Computed values

* WSeTe, freestanding sheet: PBE formation energy -0.22 eV/atom
* CsCeO2 (space group P4/mmm): rSCAN magnetic moment 0.23 μB/atom
* HfTa (space group R-3m): PBE volume 20.0 Å³/atom
* wurtzite ZnSe (space group P6_3mc, No. 186): LDA volume 21.7 Å³/atom [measured: volume 22.39 Å³/atom (diffraction)]
* Ga2La (space group P6/mmm, No. 191): PBEsol elastic Debye temperature 335.8 K
* NiVHf2 (space group P4/mmm, No. 123): PBEsol density 12.00 g/cm³, mean distance to the nearest neighbour 2.749 Å, lattice constant a 3.158 Å, lattice constant c 6.478 Å, mean distance from the Ni site to its 8 nearest neighbours 2.740 Å
* HfNi2O4 (space group P2_1, No. 4): r2SCAN largest spin moment on one atom 1.690 μB
* GeSiO4 (space group Cmmm, No. 65), +2% biaxial strain in the (001) plane, other dimensions held: rigid-ion Morse (force field) energy relative to the unstrained cell 12.65 meV/atom, mean in-plane stress, positive in tension 10.64 GPa
* In2AlPSb2 (space group C2/m), at 4 GPa: PBE volume 24.1 Å³/atom
* CdS (space group P63mc), started as P63mc: revPBE+D3(BJ) (remark: doubtful: it includes the strain energy of another functional's geometry) formation energy -0.68 eV/atom [measured: CdS (greenockite, P63mc): formation enthalpy -161.9 kJ/mol (298.15 K)]
* Bi2SeTe2, freestanding sheet: PBE calculated smallest direct gap 1.233 eV
* Cd3Mn3O8 (space group C2/m, No. 12), +1.5% uniaxial strain along [010]: PBEsol (remark: doubtful) density of states within about 0.4 eV of the Fermi level 0.259 states/eV per atom, spin polarisation near the Fermi level 10.85 %
* L11 CuPt (space group R-3m, No. 166), +2% biaxial strain in the (0001) plane: BLYP density of states within about 0.2 eV of the Fermi level 0.506 states/eV per atom, mean Fermi velocity 6.319 10⁵ m/s, mean in-plane stress, positive in tension 4.488 GPa
* W2SeTe3 (space group P3m1, No. 156): HSE06@PBE calculated smallest direct gap 1.340 eV
* TiMoCSn (space group Pmm2, No. 25): LDA density of states within about 0.2 eV of the Fermi level 1.066 states/eV per atom
* beta-Co: r2SCAN bulk modulus 214 GPa [measured: bulk modulus 187 GPa (fcc)]
* Pb3SnTi2O9 (space group P4/mmm): r2SCAN calculated band gap 2.07 eV
* CuNiSeTe (space group R3m): PET-OMat-S (machine-learned potential) lowest optical phonon at the zone centre (negative if imaginary) 69.00 cm⁻¹
* MoNbS4 (space group R3m, No. 160): GFN1-xTB (tight binding) bulk modulus 53 GPa
* ZnTe (space group F-43m), -3% biaxial strain in the (110) plane, other dimensions held: r2SCAN+D3(BJ) energy relative to the unstrained cell 21.12 meV/atom, mean in-plane stress, positive in tension -4.277 GPa
* SnHfSr2O6 (space group I4/m, No. 87), -1.5% biaxial strain in the (001) plane: SevenNet-0 (machine-learned potential) volume 13.6 Å³/atom
* Mg2MnLa (space group P4/mmm, No. 123), on the lattice of LaMnAl2: PBEsol magnetic moment 0.69 μB/atom
* Ca3Zr2HfO9 (space group P-3m1): PW91 electron effective mass 0.59 m_e
* rutile NiF2, +0.8% biaxial strain in the (001) plane: PET-OMat-S (machine-learned potential) energy relative to the unstrained cell 0.779 meV/atom, mean in-plane stress, positive in tension 1.346 GPa